Calculated properties

Al2BaO6Zr (space group #121)
functional: rigid-ion Morse (force field)
volume per atom: 11 Å^3/atom

α-quartz GeO2
functional: PW91
volume per atom: 14 Å^3/atom
observed: volume = 13.54 Å³/atom (298 K, diffraction)

Heusler MnRh2Sn (space group #225)
functional: MACE-MPA-0 (machine-learned potential)
volume per atom: 16 Å^3/atom
observed: volume = 15.20 Å³/atom (diffraction)

Co3Cu3Pt2 (space group #99), biaxial ε_∥ = -1%, (001) plane
functional: EAM (force field)
volume per atom: 12 Å^3/atom

BaPbSe6V2 (space group #187)
functional: PET-OMat-S (machine-learned potential)
volume per atom: 25 Å^3/atom

MnTe (space group P63/mmc), +1% biaxial strain in the (11-20) plane
functional: PBEsol
volume per atom: 22 Å^3/atom
observed: unstrained MnTe (P63/mmc): volume = 24.89 Å³/atom (diffraction)

Si5Ge3Sn2 (space group R3m)
functional: LDA
volume per atom: 22 Å^3/atom

GaH6K2Li (space group #225), pressurized to 3 GPa
functional: PET-OMAD-S (machine-learned potential)
volume per atom: 11 Å^3/atom

NbPb2Se6Ti (space group #164)
functional: PET-OMAD-S (machine-learned potential)
volume per atom: 24 Å^3/atom

AlBNAs (space group R3m), at 2 GPa
functional: SevenNet-0 (machine-learned potential)
volume per atom: 13 Å^3/atom

AuGa2 (space group #164)
functional: r²SCAN
volume per atom: 18 Å^3/atom
observed: AuGa2 (Fm-3m): volume = 18.57 Å³/atom (diffraction)

MnFePtNi9 (space group Amm2), +1.5% uniaxial strain along [100]
functional: PET-OMat-S (machine-learned potential)
volume per atom: 12 Å^3/atom